Computed values

compound	symmetry	functional	remark	volume [Å³ per atom]	expt.
Sb2As	C2/m	r²SCAN+rVV10	-	26.4	-
C<sub>16</sub>H<sub>10</sub>HgN<sub>4</sub>O<sub>2</sub>	P-1	r²SCAN+rVV10	-	10.1	volume = 10.44 Å³/atom (85 K, diffraction)
K<sub>2</sub>AgNpO<sub>6</sub>	I4/mmm	DFT (r2SCAN)	Its Ag is formally divalent, but has no moment here. Opposed spins weren't tried, and may lie lower and have a far wider gap, so this state and its values may be false	15.1	-
cubic perovskite BaCeO<sub>3</sub>	-	DFT (r2SCAN)	-	17.6	BaCeO3 (Pnma): volume = 17.11 Å³/atom (diffraction)
ZnTi(BO<sub>3</sub>)<sub>2</sub>	P2<sub>1</sub>/c	DFT (r2SCAN)	-	9.4	-
NiInGaO4	Imma	r²SCAN+U	-	11.2	-
ScNiRuIn	F-43m	DFT (r2SCAN)	-	15.8	-
Tl2BaCeCl8	Pmmm	r²SCAN+rVV10	-	30.0	-
Co<sub>2</sub>Ni<sub>5</sub>Pd	Pbam	DFT (r2SCAN)	-	11.3	-
CeThSn<sub>6</sub>	P4/mmm	DFT (r2SCAN)	-	26.6	-
Tl<sub>4</sub>Pu<sub>3</sub>TiS<sub>8</sub>	R-3m	r²SCAN+rVV10	-	25.4	-
ScAlGe<sub>2</sub>	P4/mmm	DFT (r2SCAN)	-	17.5	-
Ta6CrGa2	P-62m	DFT (r2SCAN)	-	16.7	-
CsCdPdBr6	C2	r²SCAN+rVV10	-	36.4	-
Cs<sub>2</sub>KRhF<sub>6</sub>	Fm-3m	DFT (r2SCAN)	-	18.6	-
CeAc<sub>2</sub>UN<sub>4</sub>	P2/m	DFT (r2SCAN)	-	17.7	-
ScTiPd<sub>4</sub>Al<sub>2</sub>	P4/mmm	DFT (r2SCAN)	-	15.5	-
Mn2S3	C2/m	DFT (r2SCAN)	-	18.6	-
Ti<sub>5</sub>Mn	P4/mmm	DFT (r2SCAN)	-	16.1	-
Ta3Co20B6	Fm-3m	DFT (r2SCAN)	-	10.0	-
NaHfO(PO4)	C2/c	DFT (r2SCAN)	-	12.6	-
NbPdZn	Cmcm	DFT (r2SCAN)	-	15.3	-
Li<sub>6</sub>Pu<sub>2</sub>O<sub>7</sub>	P-1	DFT (r2SCAN)	-	12.2	-
Rb<sub>3</sub>Sm<sub>2</sub>ErS<sub>6</sub>	C2/m	r²SCAN+rVV10	-	27.6	-